Computed values

Within DD-r2SCANH with spin-orbit coupling, wurtzite LiBr is found to have a calculated E_g of 7.84 eV. Experiment gives LiBr (Fm-3m) a band gap of 7.6 eV.
LaCoS (space group F-43m, #216) was studied in HSE06, where its calculated E_g equals 1.09 eV.
Within HSE06, MoSeS (space group P-6m2, #187) is found to have a calculated E_g of 0.98 eV. In the lab, MoSeS (Janus 1H monolayer, P3m1) shows an optical gap of 1.75 eV (monolayer, 77 K, photoluminescence).
Ir2Pt3P10 (space group P2_1/c, #14) was studied in HSE06, where its calculated E_g equals 1.18 eV.